Computed values

compound & symmetry & system & theory & average volume per atom [Å3/atom] & expt. \\
\hline
rock-salt sodium bromide & - & - & rSCAN & 26.3 & volume = 26.65 Å³/atom (305 K, diffraction) \\
InSc$_2$N$_3$ & I4/mmm & +0.75% (001) biaxial strain & DFT-PBEsol & 11.8 & - \\
GaCaSiH & P3m1 & - & DFT-PBE & 17.3 & volume = 17.26 Å³/atom (diffraction) \\
Rh$_2$CaGe$_2$ & I4/mmm & - & PET-OMAD-S (machine-learned potential) & 17.5 & - \\
Cu$_2$LaSi$_2$ & I4/mmm & - & DFT-PBEsol & 16.6 & - \\
zinc-blende GaAs & F-43m & +3% biaxial strain in the (001) plane & PET-MAD-S 1.6+D3(BJ) (machine-learned potential) & 23.2 & unstrained GaAs (F-43m): volume = 22.59 Å³/atom (diffraction) \\
Cu$_3$Pt & Pm-3m & at 1.5 GPa & PET-OMAD-S (machine-learned potential) & 12.2 & - \\
dibarium nitride & R-3m & at 2 GPa & r2SCAN+rVV10 & 31.9 & Ba2N (R-3m) at ambient pressure: volume = 35.03 Å³/atom (293 K, diffraction) \\
tetragonal ZrTaGe2 & P4/mmm, tetragonal & - & DFT-r2SCAN & 19.0 & - \\
face-centered tetragonal indium & - & [100] axis strained uniaxially by -2.4% & DFT-r2SCAN & 26.2 & unstrained In (I4/mmm): volume = 25.49 Å³/atom (diffraction) \\
WSi$_3$C$_4$ & P3m1 & - & DFT-PBE & 11.3 & - \\
TiNb2C3 & P-3m1 & - & PET-MAD-S 1.6 (machine-learned potential) & 10.9 & - \\
ZrRuN & P4/nmm & - & DFT-r2SCAN & 14.1 & - \\
L1₂-ordered Pt$_3$Ag & - & - & DFT (LDA) & 14.9 & volume = 14.83 Å³/atom (diffraction) \\
B2 GaRu & Pm-3m & - & DFT-PBE & 13.9 & volume = 13.64 Å³/atom (diffraction) \\
BeHf & Cmmm & - & DFT-PBEsol & 14.8 & - \\